First-principles data

Compound, Symmetry, Method, "V_MLIP (MLIP-relaxed geometry, not DFT-relaxed) [Å³/atom]", Formation energy from a machine-learning potential on its own relaxed structure without DFT relaxation [eV/atom], "MLIP energy above competing phases (MLIP-relaxed structure, no DFT relaxation) [meV atom⁻¹]", experiment
Ir2Li6Rh7, "P-3c1, No. 165", "a learned potential, on a structure that the potential relaxed and DFT didn't", 14.14, 0.013, 136, -
Al3Y, "Pm-3m, No. 221", "a learned potential, on a structure that the potential relaxed and DFT didn't", 19.01, -0.456, 10, "Al3Y (P63/mmc): formation enthalpy = -0.481 eV per atom (give or take 0.019, at 298 K, by high-temperature Calvet calorimetry)"